Within r2SCAN+rVV10, Zn2PbCaO2S2 (P3m1, #156) is found to have a volume of 18.1 A^3/atom.
Within r2SCAN, Hg2CdMgTe4 (Pmm2, #25) is found to have a density ρ of 6.216 g/cm³, a mean NN distance of 2.819 Å, a lattice parameter along the a axis of 4.641 Å, a b of 9.272 Å, a c lattice constant of 6.507 Å and an average nearest-neighbor distance at the 4-coordinate Te site of 2.833 Å.
SnMgH6 (R-3, #148) was studied in PBEsol (remark: doubtful), where its ε∞ (isotropic average) equals 5.296 and its directionally averaged long-wavelength refractive index equals 2.301.
In experiments on Na2SO4 (Cmcm), the volume is 12.57 Å³/atom (diffraction). Within PBEsol, sodium sulfate (Na2SO4) (Cmcm, #63) is found to have a volume of 12.5 A^3/atom.
Within r2SCAN, InGa5P2As4 (Pm) (-1.2% biaxial strain in the (001) plane) is found to have a volume of 22.4 A^3/atom.
Within PBEsol, Ti5Pt (C2/m) is found to have an E_f of -0.36 eV per atom.
TaCo6Ti5 (Cmmm) was studied in PET-OMat-S (machine-learned potential), where its bulk modulus B equals 161 GPa.
Measurements on CuPd (Pm-3m) find a volume of 13.34 Å³/atom (diffraction). Within SCAN, beta-CuPd is found to have a volume of 13.0 A^3/atom.
Within HSE06, Cu3Lu3SeS5 (P31m, #157) (+4.5% shear strain between [1-100] and [11-20]) is found to have a mean NN distance of 2.409 Å, a shortest S nearest-neighbour distance of 2.300 Å and a longest S–X distance (X = first-shell neighbor) of 2.374 Å.
Within r2SCAN, MgIn2GaSn2 (Ibam) is found to have a calculated E_gap of 0.00 eV.
Within DD-r2SCANH, MgS (P3m1) is found to have a calculated smallest valence-to-conduction band gap at the same k-point of 5.691 eV.
Within r2SCAN, Ir4Co4RhAl3 (P2/m, #10) is found to have a magnetic moment of 0.84 μB/atom.
strontium peroxide (SrO2) (I4/mmm, #139) (at 6 GPa) was studied in HSE06, where its calculated E_gap equals 4.56 eV.
La2CCl2 (P-3m1) (on the lattice of Gd2CCl2) was studied in HSE06+D3(BJ), where its electron effective mass m* equals 0.43 m_e.
Within MACE-MPA-0 (machine-learned potential), SnHfSSe3 (Cm, #8) (remark: doubtful: it includes the strain energy of another functional's geometry) is found to have an E_f of -0.83 eV per atom.
Within PBEsol, Ir2Au3PtFe2 (Pmmm, #47) (+1.6% biaxial strain in the (010) plane) is found to have a volume of 15.0 A^3/atom.
Within vdW-DF2, Al6N5Sb (R3, #146) is found to have a volume of 13.5 A^3/atom.
PbHSeBr (P63mc, #186) was studied in N12, where its E_f equals -0.40 eV per atom.
In experiments on unstrained Ca3SiO (Pnma), the volume is 20.98 Å³/atom (diffraction). Ca3SiO (Imma, #74) (-1.5% biaxial strain in the (010) plane) was studied in r2SCAN, where its volume equals 20.4 A^3/atom.
Within AM05, Ta4Mn (I4/m) is found to have a density of states N(E) averaged over approximately EF ± 0.2 eV of 0.836 states/eV per atom.
Within HSE06+D3, SnHf4S3Se7 (P3m1, #156) (+1.6% uniaxial strain along [1-100], other dimensions held) is found to have a calculated E_gap of 0.98 eV.
Within LDA, Mg6BiSbN (F-43m) (+1% biaxial strain in the (001) plane) is found to have a calculated E_gap of 0.00 eV.
Within HSE03, Ge7Si (P-4m2, #115) (+2% uniaxial strain along [100], other dimensions held) is found to have a calculated E_gap of 0.49 eV.
GaInP2 (Pmm2, #25) was studied in HSE06 (remark: doubtful: it includes the strain energy of another functional's geometry), where its E_f equals 0.21 eV per atom.
Within PET-OMAD-S (machine-learned potential), RhCaAs (P213, #198) (at 2 GPa) is found to have a volume of 20.7 A^3/atom.
Within LDA, germanium ditelluride (GeTe2) (P63mc, #186) is found to have a density of states N(E) averaged over approximately EF ± 0.2 eV of 0.619 states/eV per atom.
Within PBEsol+DMFT, Ni3Ru2Co2 (R3m, #160) is found to have a calculated E_gap of 0.00 eV.
In the lab, unstrained MgTiO3 (R-3) shows a band gap of 3.7 eV (298 K). Within DD-RSH-CAM, LiNbO3-type MgTiO3 (R3c) (+2.25% uniaxial strain along [1-100], other dimensions held) is found to have a calculated E_gap of 6.60 eV.
Within r2SCAN, L12 Pd3Cr (Pm-3m, #221) (+1.6% biaxial strain in the (001) plane, other dimensions held) is found to have a calculated E_gap of 0.00 eV.
Within r2SCAN, ZnCo (P4/mmm, #123) (remark: doubtful: it relaxed to a cell whose proportions differ from the given one's by over 8%) is found to have a density of states N(E) averaged over approximately EF ± 0.2 eV of 0.662 states/eV per atom, an average vF of 3.932 10⁵ m/s, a spin polarisation near the Fermi level of -57.18 % and a maximum local spin moment of 1.715 μB.
Hf3Ca4O10 (I4/mmm, #139) was studied in LDA (remark: doubtful: it includes the strain energy of another functional's geometry), where its E_f equals -3.66 eV per atom.
In the lab, SiO2 (hexagonal) shows a density of 2650 kg/m³, or 2.65 g/cm³ (298 K). silica (SiO2) (I41/amd, #141) was studied in r2SCAN, where its lattice parameter along the a axis equals 7.155 Å, its c lattice constant equals 42.05 Å, its density ρ equals 1.668 g/cm³, its mean NN distance equals 1.611 Å, its shortest O nearest-neighbour distance equals 1.605 Å and its longest O–X distance (X = first-shell neighbor) equals 1.623 Å.